First-principles data

1. wurtz-stannite MgCu2SiS4: r2SCAN+D4 cell volume per atom 18.4 Å³ per atom; vs observed: volume = 18.83 Å³/atom (293 K, diffraction)
2. vacancy-ordered double perovskite SnRb2Br6 (space group Fm-3m, cubic): r2SCANh formation energy -1.42 eV per atom
3. half-Heusler HfNiSn (space group F-43m): AM05 single-crystal elastic constant C33 267 GPa, single-crystal elastic constant C44 79.4 GPa, single-crystal elastic constant C66 79.4 GPa
4. Yb (space group Fm-3m, cubic): r2SCAN+rVV10 unit-cell edge length a 5.143 Å; vs observed: a = 5.46 Å (fcc, 298 K)
5. β-Mg2Si: r2SCAN+D3 formation energy -0.21 eV per atom; vs observed: formation enthalpy = -63.59 kJ/mol (cubic)
6. A15 Nb3Al (space group Pm-3n): r2SCAN+rVV10 speed of sound for longitudinal waves 5.43 km s⁻¹, transverse sound speed c_T 2.16 km s⁻¹, Debye temperature (Θ_D) 271 K; vs observed: longitudinal speed of sound = 5.76 km/s (polycrystal, 300 K), Debye temperature = 283 K (A15)
7. Na7Co2O6 (space group C2/c): vdW-DF-cx unit-cell edge length a 14.834 Å, b-axis length 5.753 Å, cell length c 10.508 Å, angle β between lattice vectors a and c 105.47 deg
8. antiferroelectric KCN: SCAN theoretical smallest direct gap 5.90 eV
9. ZrGeTe4 (space group Cmc21, orthorhombic): vdW-DF2 unit-cell edge length a 4.176 Å, b-axis length 17.258 Å, cell length c 11.609 Å; vs observed: a = 3.986, b = 15.95, c = 11.021 Å (orthorhombic layered, single crystal XRD, on the paper's own axes)
10. beta-GaLiO2: DFT (LDA) high-frequency dielectric constant 3.34; vs observed: electronic permittivity = 2.931 (along b, ellipsometry)
11. NiWO4 (space group P2/c): PBE+D3 (remark: the highest of several in any direction) long-wavelength LO phonon frequency ω_LO 824 cm-1
12. BiCuOSe (space group P4/nmm): DFT-r2SCAN compression modulus 86 GPa; vs observed: bulk modulus = 83 GPa (powder, synchrotron XRD in diamond anvil cell)